Simulation summary

compound & symmetry & case & theory & remark & result & experiment \\
\hline
orthorhombic CdLa2Si & Pmmm & - & PBEsol & - & v_L (polycrystal) 3.674 km s⁻¹; polycrystalline transverse sound velocity 1.923 km s⁻¹; Debye temperature (elastic) 215.9 K & - \\
perovskite AlSc3N & - & - & PET-OMAD-S (machine-learned potential) & - & v_L (polycrystal) 7.931 km s⁻¹; polycrystalline transverse sound velocity 4.895 km s⁻¹; Debye temperature (elastic) 628.5 K & - \\
GdCuOSe & P4/nmm & +2.25% uniaxial strain along [100] & AM05+U & - & maximum local spin moment 6.865 μ_B & - \\
Cd5S3SeTe & R3m & - & MACE-MPA-0 (machine-learned potential) & - & K_0 43 GPa & - \\
In4HfO8 & C2/m & - & r²SCAN+D3(BJ) & - & V/N 14.5 Å³ per atom & - \\
tetragonal ZnTi2Ge & P4/mmm & - & PBEsol & - & C13 106.5 GPa; C33 199.6 GPa; C44 116.3 GPa; VRH Poisson's ratio 0.270; v_L (polycrystal) 5.931 km s⁻¹; polycrystalline transverse sound velocity 3.331 km s⁻¹ & - \\
SrBa2Zn2Ga2 & R-3m & - & PBEsol & - & formation energy -0.31 eV atom⁻¹ & - \\
CrGe & P213 & +1.5% biaxial strain in the (001) plane, other dimensions held & rev-vdW-DF2+SOC & - & N(E) within ~0.2 eV of E_F 1.022 states/eV per atom; maximum local spin moment 1.089 μ_B; maximum absolute site-resolved orbital moment m_orb 0.004 μ_B & - \\
rhombohedral ordered Sc0.4Ga0.4Al0.2N & R3m & - & PBEsol & - & C13 98.51 GPa; C33 472.7 GPa; C44 103.7 GPa; VRH Poisson's ratio 0.262; v_L (polycrystal) 8.511 km s⁻¹; polycrystalline transverse sound velocity 4.830 km s⁻¹ & - \\
MgSnF6 & R-3 & - & PBEsol & - & calculated band gap 3.69 eV & - \\
triclinic PI3 & P-1 & - & r²SCAN+D3(BJ) & - & ρ_calc 3.900 g/cm^3; avg. NN distance r_NN 2.473 Å; a-axis lattice constant 6.664 Å; length of lattice vector b 7.293 Å; lattice parameter c 7.696 Å; average distance from the I site to its 3 nearest neighbors 3.343 Å & PI3 (hexagonal, P63): density = 4.18 g/cm³ (X-ray density) \\
InZn2 & C2/m & - & HSE06 & doubtful & average v_F 16.55 10⁵ m/s & - \\
tetragonal NiEuGe3 & I4mm & - & HSE06 & without LO-TO splitting & top zone-centre optical mode 248 1/cm & - \\
cubic MnZr3O & Pm-3m & - & r2SCAN & - & V/N 17.6 Å³ per atom & - \\
hexagonal InMg2 & P-62m & - & r2SCAN & doubtful & N(E) within ~0.2 eV of E_F 0.295 states/eV per atom & - \\
monoclinic ordered Sc0.5In0.5YN2 & C2/m & - & r2SCAN & - & ρ_calc 6.118 g/cm^3; avg. NN distance r_NN 2.338 Å; a-axis lattice constant 11.01 Å; length of lattice vector b 3.368 Å; lattice parameter c 5.845 Å; interaxial angle β in the conventional cell 99.80 degrees & - \\
triclinic Bi2ScSbS6 & P1 & [001] axis strained uniaxially by +2.4% & DD-RSH-CAM & - & calculated band gap 2.47 eV & - \\
TiCoAuGa & I-4m2 & at 4 GPa & LDA & - & net magnetic moment μ 0.23 Bohr magnetons per atom & - \\
LaYMo2N6 & Amm2 & - & HSE06 & - & calculated lowest direct band-gap energy E_dir 1.985 eV & - \\
AlSiTe & R-3m & - & rVV10 & - & calculated band gap 0.87 eV & - \\
rhombohedral Pb3Pt2Se2Te3 & R3m & - & r²SCAN+rVV10 & - & N(E) within ~0.2 eV of E_F 0.337 states/eV per atom & - \\
CaSc2In3 & P4/mmm & - & PBEsol & - & K_0 58 GPa & - \\
LuHAt2 & P63/mmc & at 4 GPa & HSE06+D3 & - & calculated lowest direct band-gap energy E_dir 3.389 eV & - \\
monoclinic CuKH2 & C2/m & - & PET-OMAD-S (machine-learned potential) & - & formation energy -0.19 eV atom⁻¹ & - \\
tetragonal InAgTe2 & I-42m & (110) biaxial strain, ε = +1% & GAM & - & V/N 41.0 Å³ per atom & unstrained InAgTe2 (I-42d): volume = 33.02 Å³/atom (diffraction) \\
hexagonal Ti6SeO5 & P-62m & (10-10) biaxial strain, ε = -2% & r2SCAN & - & elastic strain energy 12.63 meV/atom; average in-plane stress (σ_xx + σ_yy)/2 (tensile > 0) -9.669 GPa & - \\
monoclinic ZrBa2Li2Se4S & Cm & - & PBEsol & - & V/N 24.9 Å³ per atom & - \\
tetragonal GaMg2AgSe4 & I-42m & - & PET-OMAD-S (machine-learned potential) & - & V/N 25.2 Å³ per atom & - \\
MoSi2 & P4/mmm & on the lattice of MoAl2 & PBEsol+DMFT & - & largest long-lived d-shell local moment in the paramagnetic state 0.110 μ_B; largest equal-time local magnetic moment of any d shell 1.728 μ_B; mass enhancement m*/m 1.075 & - \\
orthorhombic CuGeO3 & - & (001) biaxial strain, ε = -1% & optB86b-vdW+U & not the ground state & calculated band gap 2.15 eV & unstrained CuGeO3 (Pmma): optical gap = 3.5 eV (roughly, at an unstated temperature, from the absorption edge) \\
orthorhombic AlSc2YN4 & Cmmm & - & v2-sregTM & - & directional harmonic mean hole mass ⟨1/m_h*⟩⁻¹ 0.374 m_e & - \\
orthorhombic HgPb3S3Te & Pmm2 & - & PBEsol & without LO-TO splitting & top zone-centre optical mode 193 1/cm & - \\